Calculated properties

Formula; Symmetry; Theory; Bulk modulus [GPa]; expt.
FeCo7; Im-3m; DFT-r2SCAN; 208; -
cubic perovskite lead(II) titanate; -; DFT-r2SCAN; 193; PbTiO3 (tetragonal perovskite, P4mm): bulk modulus = 82.4 GPa (298 K, Birch-Murnaghan fit with K0' fixed at 4, high-pressure X-ray diffraction)
Hf1 O1 Zr3; Pm-3m, #221; r2SCAN+rVV10; 138; -
Cu2CdGeS4; I-42m; r2SCAN+rVV10; 81; -
As4 Ga2 Sr3; C2/c, #15; r2SCAN+rVV10; 50; -
Ga2 N1 Ta3; P4_132, #213; r2SCAN+rVV10; 233; -
dicobalt boride; I4/mcm, #140; r2SCAN+rVV10; 287; -
Li2B2Se5; Cmcm; r2SCAN+rVV10; 20; -
Li3Au; Fm-3m; r2SCAN+rVV10; 38; -
I5 Nd3 S2; Pnma, #62; r2SCAN+rVV10; 34; -
Ir7 Zr1; Fm-3m, #225; DFT-r2SCAN; 330; -
F6 O2 P1 Sb1; P-1, #2; r2SCAN+rVV10; 16; -
N2 Ta1 Y1; Pnma, #62; DFT-r2SCAN; 230; -
Sb3 Sc4; I-43d, #220; DFT-r2SCAN; 76; -
CsCl-type LiAg; Pm-3m; DFT-r2SCAN; 48; -
Cd2ZnTe2Se; Cc; r2SCAN+rVV10; 49; -
merenskyite (palladium ditelluride); -; DFT-r2SCAN; 53; bulk modulus = 62.9 GPa (trigonal layered CdI2-type, powder, 300 K, high-pressure XRD)
In3Te2Se2; P-3m1; r2SCAN+rVV10; 27; -
FeIr; Pm-3m; DFT-r2SCAN; 258; -
titanium aluminium carbide 312 MAX phase; -; DFT-r2SCAN; 168; bulk modulus = 165 GPa (sound velocities)
Ba2MgSi2O7; P-421m; DFT-r2SCAN; 90; Ba2MgSi2O7 (C2/c): bulk modulus = 85 GPa (high-pressure synchrotron X-ray diffraction)
S12A7; P1, #1; DFT-r2SCAN; 96; -
P1 Ti2; P-62m, #189; DFT-r2SCAN; 166; -
La2 Rh1 Si3; P6/mmm, #191; DFT-r2SCAN; 100; -